## AgYOS [Pmm2]
SevenNet-0+D3(BJ) (machine-learned potential) results
remark: without LO-TO splitting
top optical phonon: 363 cm-1

## hexagonal ordered AlSe0.5S0.5 [P-6m2, #187], same cell size and shape as Ga2SeS
DFT (LDA) results
calculated band gap: 0.9 eV

## trigonal Cd2CaP2 [P-3m1, #164]
GW (G0W0@PBE) results
calculated band gap: 1.4 eV
observed: band gap = 1.58 eV (powder, photoluminescence)

## trigonal Zn2PCl [P3m1, #156], +3% biaxial strain parallel to (0001)
PBE+D3(BJ) results
strain normal to the (0001) plane: -1.728 %

## tetragonal AgPtTi2 [P4/mmm, #123]
DFT (PBE) results
volume: 16 Å³/atom

## tetragonal Ru2Sr3O5Br2 [I4/mmm, #139], +1.5% biaxial strain parallel to (001)
DFT (PBEsol) results
strain normal to the (001) plane: -3.443 %

## BiSbSe2Te [R3m], +2.4% biaxial strain in the (0001) plane
PBE+D3(BJ) results
energy relative to the unstrained cell: 7.606 meV/atom
mean in-plane stress, positive in tension: 1.720 GPa

## cubic Co3Fe5 [Im-3m, #229], +1.6% biaxial strain parallel to (001)
DFT (PBEsol) results
volume: 11 Å³/atom

## monoclinic Cr3KO8 [C2/m, #12]
DFT (PBEsol) results
calculated band gap: 0.3 eV

## Mn3Se2Te [P3m1]
DFT (PBEsol) results
volume: 23 Å³/atom

## hexagonal Mg2PBr [P-6m2, #187]
DFT (LDA) results
volume: 24 Å³/atom

## rammelsbergite (NiAs2), +2.4% biaxial strain parallel to (001)
MACE-MPA-0 (machine-learned potential) results
energy relative to the unstrained cell: 7.380 meV/atom
mean in-plane stress, positive in tension: 2.733 GPa

## tetragonal PtCoFe [I4mm, #107]
PET-OMat-S (machine-learned potential) results
shear modulus (Hill average): 39.79 GPa
Young's modulus (Hill average): 111.3 GPa
elastic constant C11: 266.5 GPa
elastic constant C12: 94.21 GPa
elastic constant C13: 184.7 GPa
elastic constant C33: 202.4 GPa

## tetragonal ordered PbHf0.5Ti0.5O3 [I4mm, #107]
DFT (PBEsol) results
lowest optical phonon at the zone centre (negative if imaginary): -36.21 cm⁻¹
mean electronic relative permittivity: 6.906
long-wavelength refractive index (mean over directions): 2.628
birefringence (extraordinary less ordinary index): -0.055

## cubic ordered Si0.625Ge0.375 [P-43m, #215]
PET-OMat-S (machine-learned potential) results
energy of formation: 0.0 eV/atom

## Ti2WNiSi4 [Pm], -3% biaxial strain in the (100) plane
DFT (PBEsol) results
longest distance from Ni to its first shell of neighbours: 2.987 Å
strain normal to the (100) plane: 4.066 %

## trigonal SnPb2ZnO5 [P3m1, #156], +1.6% biaxial strain in (0001), no Poisson relaxation
rev-vdW-DF2 results
mean distance to the nearest neighbour: 2.174 Å
shortest distance from Sn to its first shell of neighbours: 2.153 Å
longest distance from Sn to its first shell of neighbours: 2.212 Å

## tetragonal FeS [P4/nmm, #129], +1.6% biaxial strain parallel to (001)
PBE+D3(BJ) results
lowest optical phonon at the zone centre (negative if imaginary): 248.4 cm⁻¹

## orthorhombic WTa3O8 [Cmmm, #65]
DFT (r2SCAN) results
volume: 12 Å³/atom

## rhombohedral Ni3CoSi4 [R3, #146], +1% axial strain in the [0001] direction
PET-MAD-S 1.6 (machine-learned potential) results
volume: 11 Å³/atom

## trigonal MoHfCN [P3m1, #156]
rev-vdW-DF2 results
volume: 11 Å³/atom

## orthorhombic ordered BaZr0.5Ti0.5O3 [Pmm2, #25]
LAK results
mean electron mass: 2.04 m_e

## trigonal ZnNiGe2 [P-3m1, #164]
PET-OMat-S (machine-learned potential) results
lowest optical phonon at the zone centre (negative if imaginary): 90.55 cm⁻¹

## MoTe2, free-standing 2D crystal
DFT (PBE) results
work function: 4.5 eV

## cubic WNiSrBaO6 [F-43m, #216], -0.8% axial strain in the [001] direction
DFT (PBEsol) results
volume: 12 Å³/atom

## ZnP2O6 [C2/c]
DFT (PBE) results
volume: 12 Å³/atom
observed: volume = 11.31 Å³/atom (diffraction)

## monoclinic MnCd2Te3 [Cm, #8], +2% axial strain in the [010] direction
DFT (PBEsol) results
net moment: 0.0 μB/atom

## HfS2, free-standing 2D crystal
HSE06@PBE results
calculated smallest direct gap: 3.126 eV

## hexagonal In3Co4Au [P-6m2, #187], 7.5 GPa
DFT (r2SCAN) results
density of states within about 0.2 eV of the Fermi level: 0.859 states/eV per atom
spin polarisation near the Fermi level: -66.41 %
largest spin moment on one atom: 2.096 μB

## monoclinic CrHfAs4 [Cm, #8]
PET-OMat-S (machine-learned potential) results
bulk modulus: 121 GPa

## monoclinic RhRu3Mo2W2 [Pm, #6], -3.6% axial strain in the [100] direction
DFT (PBE) results
density of states within about 0.2 eV of the Fermi level: 0.819 states/eV per atom

## HfNbN2 [P-6m2], +0.5% biaxial strain in the (0001) plane
revPBE results
density of states within about 0.2 eV of the Fermi level: 0.364 states/eV per atom
mean Fermi velocity: 4.476 10⁵ m/s